Calculated properties

We ran PBE+D3 on zincospiroffite (Zn2Te3O8) and found that its total (electronic + ionic) dielectric constant is 18.7. Experiment gives it a static permittivity of 16.2 (polycrystal, microwave measurement).